Simulation summary

PBEsol run on Zn2HgCdS4 [R3m] (remark: doubtful) finished: static dielectric constant = 12.0
r²SCAN+rVV10 run on In2AlNAs2 [I-4m2] finished: formation enthalpy = -0.24 eV/atom
HSE06+BSE run on LuLiOS [P4/nmm] finished: n at 589 nm including e–h interaction = 2.463
MACE-MPA-0 (machine-learned potential) run on TiV2SiC4 [P3m1], +1.5% [0001] uniaxial strain finished: energy difference ΔE with respect to the unstrained lattice = 1.457 meV atom⁻¹, tension-positive uniaxial stress = 2.701 GPa
evGW@r²SCAN run on ZnS [P3m1], +0.8% biaxial strain in the (0001) plane finished: calculated Eg = 3.90 eV; vs measured: ZnS (sphalerite, F-43m): band gap = 3.8 eV (p-type)
PET-MAD-S 1.6 (machine-learned potential) run on BiSrBaF [P4/nmm] finished: frequency of the lowest Γ-point optical mode (negative values denote imaginary frequencies) = 35.06 1/cm
r2SCAN run on In2O3 [Pbcn], -1.5% biaxial strain in the (010) plane finished: calculated minimum vertical band gap = 1.645 eV; vs measured: unstrained In2O3 (cubic bixbyite, Ia-3): band gap = 2.9 eV
HSE06 run on SnIrMnTi [F-43m] finished: frequency of the lowest Γ-point optical mode (negative values denote imaginary frequencies) = 194.5 1/cm
HSE06 run on Na2BeGeSe3S [P1], -0.75% biaxial strain in the (001) plane finished: calculated minimum vertical band gap = 3.276 eV
HSE06 run on Pb2TlRbCl6 [R3] finished: calculated Eg = 3.70 eV
GFN1-xTB (tight binding) run on Al2Ga2InP5 [Imm2] finished: ΘD (elastic) = 381.7 K
PET-OMat-S (machine-learned potential) run on Al3Ga2In2Sb7 [R3m] finished: atomic volume = 31.9 Å³ per atom